First-principles data

formula, symmetry, experiment, method, result
Li2IrSi3, P6_3/mmc, "electron–phonon coupling constant = 0.52 (polycrystal, by McMillan's formula, McMillan formula from Tc = 3.7 K and calorimetric Debye temperature)", r²SCAN, rms Fermi velocity √⟨v_F²⟩ 0.63 ×10⁶ m/s; N(EF) for both spins 0.25 per eV per atom; λep 0.53; transport EPC parameter 0.54; phonon energy at 50% of the integrated transport EPC strength λtr 24 meV; phonon energy at which the cumulative resistivity at 77 K reaches 50% of its total 19 meV
1T-ZrTe2, P-3m1, -, PBEsol with spin–orbit coupling, rms Fermi velocity √⟨v_F²⟩ 0.50 ×10⁶ m/s; ω_log 12 meV; root-mean-square phonon energy ħω_2 weighted by electron–phonon coupling 14 meV; Eliashberg function moment 2∫ω α²F(ω) dω 78 meV²; phonon energy ħω where cumulative λ(ω) reaches λ/2 14 meV; high-energy cut-off of the phonon spectrum 28 meV
Ir4SiP, P4/mmm, -, PBEsol with spin–orbit coupling, rms Fermi velocity √⟨v_F²⟩ 0.68 ×10⁶ m/s; ω_log 17 meV; root-mean-square phonon energy ħω_2 weighted by electron–phonon coupling 23 meV; Eliashberg function moment 2∫ω α²F(ω) dω 210 meV²; phonon energy ħω where cumulative λ(ω) reaches λ/2 17 meV; high-energy cut-off of the phonon spectrum 51 meV
SrPdSn3, I4mm, -, PBEsol with spin–orbit coupling, rms Fermi velocity √⟨v_F²⟩ 0.75 ×10⁶ m/s; ω_log 9.2 meV; root-mean-square phonon energy ħω_2 weighted by electron–phonon coupling 12 meV; Eliashberg function moment 2∫ω α²F(ω) dω 55 meV²; phonon energy ħω where cumulative λ(ω) reaches λ/2 9.4 meV; high-energy cut-off of the phonon spectrum 25 meV
Ag3BiSe4, I-42m, -, PBEsol with spin–orbit coupling, rms Fermi velocity √⟨v_F²⟩ 0.34 ×10⁶ m/s; ω_log 5.4 meV; root-mean-square phonon energy ħω_2 weighted by electron–phonon coupling 9.4 meV; Eliashberg function moment 2∫ω α²F(ω) dω 53 meV²; phonon energy ħω where cumulative λ(ω) reaches λ/2 4.3 meV; high-energy cut-off of the phonon spectrum 22 meV
NiAs-type PtBi, -, -, PBEsol with spin–orbit coupling, rms Fermi velocity √⟨v_F²⟩ 0.86 ×10⁶ m/s; ω_log 7.9 meV; root-mean-square phonon energy ħω_2 weighted by electron–phonon coupling 9.3 meV; Eliashberg function moment 2∫ω α²F(ω) dω 45 meV²; phonon energy ħω where cumulative λ(ω) reaches λ/2 7.5 meV; high-energy cut-off of the phonon spectrum 22 meV
LaPt5, P6/mmm, -, r²SCAN, rms Fermi velocity √⟨v_F²⟩ 0.53 ×10⁶ m/s; ω_log 9.9 meV; root-mean-square phonon energy ħω_2 weighted by electron–phonon coupling 12 meV; Eliashberg function moment 2∫ω α²F(ω) dω 62 meV²; phonon energy ħω where cumulative λ(ω) reaches λ/2 9.4 meV; high-energy cut-off of the phonon spectrum 29 meV
SnP3, R-3m, -, PBEsol with spin–orbit coupling, rms Fermi velocity √⟨v_F²⟩ 0.60 ×10⁶ m/s; ω_log 18 meV; root-mean-square phonon energy ħω_2 weighted by electron–phonon coupling 25 meV; Eliashberg function moment 2∫ω α²F(ω) dω 280 meV²; phonon energy ħω where cumulative λ(ω) reaches λ/2 17 meV; high-energy cut-off of the phonon spectrum 50 meV
Nb5Al2C3, R-3m, -, r²SCAN, rms Fermi velocity √⟨v_F²⟩ 0.45 ×10⁶ m/s; ω_log 30 meV; root-mean-square phonon energy ħω_2 weighted by electron–phonon coupling 43 meV; Eliashberg function moment 2∫ω α²F(ω) dω 650 meV²; phonon energy ħω where cumulative λ(ω) reaches λ/2 25 meV; high-energy cut-off of the phonon spectrum 82 meV
SrAg2InGa, Imm2, -, r²SCAN, rms Fermi velocity √⟨v_F²⟩ 0.81 ×10⁶ m/s; ω_log 8.0 meV; root-mean-square phonon energy ħω_2 weighted by electron–phonon coupling 11 meV; Eliashberg function moment 2∫ω α²F(ω) dω 50 meV²; phonon energy ħω where cumulative λ(ω) reaches λ/2 7.8 meV; high-energy cut-off of the phonon spectrum 24 meV
Ti3ZnO, Cmcm, -, r²SCAN, rms Fermi velocity √⟨v_F²⟩ 0.31 ×10⁶ m/s; ω_log 24 meV; root-mean-square phonon energy ħω_2 weighted by electron–phonon coupling 29 meV; Eliashberg function moment 2∫ω α²F(ω) dω 360 meV²; phonon energy ħω where cumulative λ(ω) reaches λ/2 26 meV; high-energy cut-off of the phonon spectrum 66 meV
Ir2Si, Pnma, -, PBEsol with spin–orbit coupling, rms Fermi velocity √⟨v_F²⟩ 0.28 ×10⁶ m/s; ω_log 16 meV; root-mean-square phonon energy ħω_2 weighted by electron–phonon coupling 19 meV; Eliashberg function moment 2∫ω α²F(ω) dω 160 meV²; phonon energy ħω where cumulative λ(ω) reaches λ/2 14 meV; high-energy cut-off of the phonon spectrum 50 meV
Ba2ZnIn3, Cm, -, r²SCAN, rms Fermi velocity √⟨v_F²⟩ 0.49 ×10⁶ m/s; ω_log 8.9 meV; root-mean-square phonon energy ħω_2 weighted by electron–phonon coupling 10 meV; Eliashberg function moment 2∫ω α²F(ω) dω 45 meV²; phonon energy ħω where cumulative λ(ω) reaches λ/2 9.1 meV; high-energy cut-off of the phonon spectrum 18 meV
Y2RuIrIn, Imm2, -, r²SCAN, rms Fermi velocity √⟨v_F²⟩ 0.42 ×10⁶ m/s; ω_log 13 meV; root-mean-square phonon energy ħω_2 weighted by electron–phonon coupling 15 meV; Eliashberg function moment 2∫ω α²F(ω) dω 97 meV²; phonon energy ħω where cumulative λ(ω) reaches λ/2 13 meV; high-energy cut-off of the phonon spectrum 26 meV
TiW3, P4/mmm, -, PBEsol with spin–orbit coupling, rms Fermi velocity √⟨v_F²⟩ 0.57 ×10⁶ m/s; ω_log 19 meV; root-mean-square phonon energy ħω_2 weighted by electron–phonon coupling 23 meV; Eliashberg function moment 2∫ω α²F(ω) dω 210 meV²; phonon energy ħω where cumulative λ(ω) reaches λ/2 18 meV; high-energy cut-off of the phonon spectrum 37 meV
hcp Hf, -, -, PBEsol with spin–orbit coupling, rms Fermi velocity √⟨v_F²⟩ 0.43 ×10⁶ m/s; ω_log 11 meV; root-mean-square phonon energy ħω_2 weighted by electron–phonon coupling 12 meV; Eliashberg function moment 2∫ω α²F(ω) dω 60 meV²; phonon energy ħω where cumulative λ(ω) reaches λ/2 11 meV; high-energy cut-off of the phonon spectrum 20 meV
Sr3Mg3In8, Immm, -, r²SCAN, rms Fermi velocity √⟨v_F²⟩ 0.65 ×10⁶ m/s; ω_log 9.6 meV; root-mean-square phonon energy ħω_2 weighted by electron–phonon coupling 13 meV; Eliashberg function moment 2∫ω α²F(ω) dω 61 meV²; phonon energy ħω where cumulative λ(ω) reaches λ/2 9.5 meV; high-energy cut-off of the phonon spectrum 28 meV
Zr2InN, R-3m, -, r²SCAN, rms Fermi velocity √⟨v_F²⟩ 0.50 ×10⁶ m/s; ω_log 22 meV; root-mean-square phonon energy ħω_2 weighted by electron–phonon coupling 30 meV; Eliashberg function moment 2∫ω α²F(ω) dω 400 meV²; phonon energy ħω where cumulative λ(ω) reaches λ/2 21 meV; high-energy cut-off of the phonon spectrum 63 meV
ZrNbB4, P6/mmm, -, r²SCAN, rms Fermi velocity √⟨v_F²⟩ 0.90 ×10⁶ m/s; ω_log 40 meV; root-mean-square phonon energy ħω_2 weighted by electron–phonon coupling 53 meV; Eliashberg function moment 2∫ω α²F(ω) dω 1000 meV²; phonon energy ħω where cumulative λ(ω) reaches λ/2 29 meV; high-energy cut-off of the phonon spectrum 97 meV
ZrHg3, Pm-3m, -, PBEsol with spin–orbit coupling, rms Fermi velocity √⟨v_F²⟩ 0.41 ×10⁶ m/s; ω_log 8.3 meV; root-mean-square phonon energy ħω_2 weighted by electron–phonon coupling 10 meV; Eliashberg function moment 2∫ω α²F(ω) dω 56 meV²; phonon energy ħω where cumulative λ(ω) reaches λ/2 7.8 meV; high-energy cut-off of the phonon spectrum 20 meV
Mg2Pd2Ga3, C2/m, -, r²SCAN, rms Fermi velocity √⟨v_F²⟩ 0.89 ×10⁶ m/s; ω_log 13 meV; root-mean-square phonon energy ħω_2 weighted by electron–phonon coupling 16 meV; Eliashberg function moment 2∫ω α²F(ω) dω 110 meV²; phonon energy ħω where cumulative λ(ω) reaches λ/2 13 meV; high-energy cut-off of the phonon spectrum 35 meV
NbV2C2, R-3m, -, r²SCAN, rms Fermi velocity √⟨v_F²⟩ 0.44 ×10⁶ m/s; ω_log 34 meV; root-mean-square phonon energy ħω_2 weighted by electron–phonon coupling 46 meV; Eliashberg function moment 2∫ω α²F(ω) dω 820 meV²; phonon energy ħω where cumulative λ(ω) reaches λ/2 30 meV; high-energy cut-off of the phonon spectrum 86 meV
LaAu3In4, P4/mmm, -, r²SCAN, rms Fermi velocity √⟨v_F²⟩ 0.79 ×10⁶ m/s; ω_log 6.8 meV; root-mean-square phonon energy ħω_2 weighted by electron–phonon coupling 9.1 meV; Eliashberg function moment 2∫ω α²F(ω) dω 47 meV²; phonon energy ħω where cumulative λ(ω) reaches λ/2 7.0 meV; high-energy cut-off of the phonon spectrum 22 meV
C40 TaSi2, P6222, -, r²SCAN, rms Fermi velocity √⟨v_F²⟩ 0.50 ×10⁶ m/s; ω_log 24 meV; root-mean-square phonon energy ħω_2 weighted by electron–phonon coupling 29 meV; Eliashberg function moment 2∫ω α²F(ω) dω 320 meV²; phonon energy ħω where cumulative λ(ω) reaches λ/2 20 meV; high-energy cut-off of the phonon spectrum 52 meV
Sc4PdPt2Zn, R-3m, -, PBEsol with spin–orbit coupling, rms Fermi velocity √⟨v_F²⟩ 0.42 ×10⁶ m/s; ω_log 8.0 meV; root-mean-square phonon energy ħω_2 weighted by electron–phonon coupling 13 meV; Eliashberg function moment 2∫ω α²F(ω) dω 88 meV²; phonon energy ħω where cumulative λ(ω) reaches λ/2 6.6 meV; high-energy cut-off of the phonon spectrum 35 meV
Zr4C2SbSe, P-6m2, -, PBEsol with spin–orbit coupling, rms Fermi velocity √⟨v_F²⟩ 0.55 ×10⁶ m/s; ω_log 18 meV; root-mean-square phonon energy ħω_2 weighted by electron–phonon coupling 29 meV; Eliashberg function moment 2∫ω α²F(ω) dω 310 meV²; phonon energy ħω where cumulative λ(ω) reaches λ/2 18 meV; high-energy cut-off of the phonon spectrum 69 meV
CaZn, Cmcm, -, r²SCAN, rms Fermi velocity √⟨v_F²⟩ 0.59 ×10⁶ m/s; ω_log 11 meV; root-mean-square phonon energy ħω_2 weighted by electron–phonon coupling 14 meV; Eliashberg function moment 2∫ω α²F(ω) dω 75 meV²; phonon energy ħω where cumulative λ(ω) reaches λ/2 12 meV; high-energy cut-off of the phonon spectrum 23 meV
famatinite (Cu3SbS4), -, -, PBEsol with spin–orbit coupling, rms Fermi velocity √⟨v_F²⟩ 0.32 ×10⁶ m/s; N(EF) for both spins 0.24 per eV per atom; λep 0.25; transport EPC parameter 0.26; phonon energy at 50% of the integrated transport EPC strength λtr 12 meV; phonon energy at which the cumulative resistivity at 77 K reaches 50% of its total 9.8 meV
skutterudite NiSb3, -, -, PBEsol with spin–orbit coupling, rms Fermi velocity √⟨v_F²⟩ 0.44 ×10⁶ m/s; ω_log 12 meV; root-mean-square phonon energy ħω_2 weighted by electron–phonon coupling 14 meV; Eliashberg function moment 2∫ω α²F(ω) dω 91 meV²; phonon energy ħω where cumulative λ(ω) reaches λ/2 12 meV; high-energy cut-off of the phonon spectrum 29 meV
Zr2Ni3P3, Pnma, -, GGA-PBEsol, rms Fermi velocity √⟨v_F²⟩ 0.23 ×10⁶ m/s; ω_log 22 meV; root-mean-square phonon energy ħω_2 weighted by electron–phonon coupling 27 meV; Eliashberg function moment 2∫ω α²F(ω) dω 250 meV²; phonon energy ħω where cumulative λ(ω) reaches λ/2 20 meV; high-energy cut-off of the phonon spectrum 55 meV
BaCuIn2Sn, I4mm, -, r²SCAN, rms Fermi velocity √⟨v_F²⟩ 0.75 ×10⁶ m/s; ω_log 9.9 meV; root-mean-square phonon energy ħω_2 weighted by electron–phonon coupling 12 meV; Eliashberg function moment 2∫ω α²F(ω) dω 54 meV²; phonon energy ħω where cumulative λ(ω) reaches λ/2 10 meV; high-energy cut-off of the phonon spectrum 21 meV
BaCuAl2, Cmcm, -, r²SCAN, rms Fermi velocity √⟨v_F²⟩ 0.58 ×10⁶ m/s; ω_log 15 meV; root-mean-square phonon energy ħω_2 weighted by electron–phonon coupling 20 meV; Eliashberg function moment 2∫ω α²F(ω) dω 170 meV²; phonon energy ħω where cumulative λ(ω) reaches λ/2 17 meV; high-energy cut-off of the phonon spectrum 42 meV